We ran r2SCAN+rVV10 on Cs2SiTe4 (space group #12) and found that its mean atomic volume is 43.0 Å3/atom.
We ran vdW-DF3-opt2 on TiIrP (space group F-43m) and found that its mean atomic volume is 16.0 Å3/atom.
We ran r2SCAN+rVV10 on HgK2O4Ti (space group #38) and found that its mean atomic volume is 15.8 Å3/atom.
When Na2SSe2Ti (space group #44) is calculated with r2SCAN+rVV10, the mean atomic volume is 22.3 Å3/atom.
When BrLa3O4 (space group #8) is calculated with r2SCAN, the mean atomic volume is 19.8 Å3/atom.
When FNTh (space group #166) is calculated with r2SCAN, the mean atomic volume is 15.7 Å3/atom.
We ran r2SCAN on NaLa3I4 (space group P-3m1) and found that its mean atomic volume is 33.2 Å3/atom.
We ran r2SCAN on CuKOsP2 (space group #119) and found that its mean atomic volume is 20.1 Å3/atom.
When C2MgO4 (space group #14) is calculated with HSE06, the mean atomic volume is 10.4 Å3/atom.
We ran r2SCAN on Mg4P6Rh6Sc (space group #229) and found that its mean atomic volume is 15.2 Å3/atom.
When CaO6Pb2Te (space group #148) is calculated with r2SCAN+rVV10, the mean atomic volume is 14.2 Å3/atom.
When LiNi2Ti (space group #225) is calculated with PBEsol, the mean atomic volume is 11.8 Å3/atom.
We ran r2SCAN on Al2Li3O12Ta3 (space group #146) and found that its mean atomic volume is 9.9 Å3/atom.
We ran r2SCAN+D3 on I2NbS2 (space group #12) and found that its mean atomic volume is 29.0 Å3/atom.
We ran r2SCAN+rVV10 on LaOSbZn (space group #129) and found that its mean atomic volume is 21.1 Å3/atom.
When Ni2S3Si (space group #44) is calculated with PBEsol, the mean atomic volume is 15.7 Å3/atom.
When KAsF6 (R-3) is measured, the volume is 14.17 Å³/atom (291 K, diffraction). We ran r2SCAN on rhombohedral KAsF6 (space group R-3) and found that its mean atomic volume is 15.4 Å3/atom.
When O12P2SiSn5 (space group #9) is calculated with r2SCAN+rVV10, the mean atomic volume is 16.2 Å3/atom.
We ran r2SCAN+rVV10 on RbI3Cl2 (space group P21/m) and found that its mean atomic volume is 37.6 Å3/atom.
We ran r2SCAN on Al2BeS4 (space group #121) and found that its mean atomic volume is 19.2 Å3/atom.
When RhSrTl3 (space group #107) is calculated with r2SCAN, the mean atomic volume is 27.9 Å3/atom.
When As2CaRu2 (space group #139) is calculated with r2SCAN, the mean atomic volume is 18.1 Å3/atom.
Experimentally, GeO4Zn2 (R-3) has a volume of 13.41 Å³/atom (diffraction). When cubic spinel GeO4Zn2 (space group #227) is calculated with HSE06, the mean atomic volume is 10.4 Å3/atom.
We ran r2SCAN on ScY3Zn4 (space group #229) and found that its mean atomic volume is 21.6 Å3/atom.
When FNbO2 (space group #9) is calculated with r2SCAN, the mean atomic volume is 14.8 Å3/atom.
We ran r2SCAN on AsBeScSe (space group #156) and found that its mean atomic volume is 19.2 Å3/atom.
We ran r2SCAN on NaGaS2 (space group C2/c) and found that its mean atomic volume is 21.7 Å3/atom.
When CMg2NbSc (space group #156) is calculated with r2SCAN, the mean atomic volume is 18.4 Å3/atom.
We ran r2SCAN on F4I2MgO4 (space group #12) and found that its mean atomic volume is 15.2 Å3/atom.
We ran LDA on Cu3Ga8Pt (space group #123) and found that its mean atomic volume is 14.9 Å3/atom.
When Th2SiP (space group R-3m) is calculated with r2SCAN, the mean atomic volume is 26.6 Å3/atom.
As measured, CuTi3 (P4/mmm) has a volume of 15.53 Å³/atom (diffraction). We ran r2SCAN on CuTi3 (space group #123) and found that its mean atomic volume is 16.0 Å3/atom.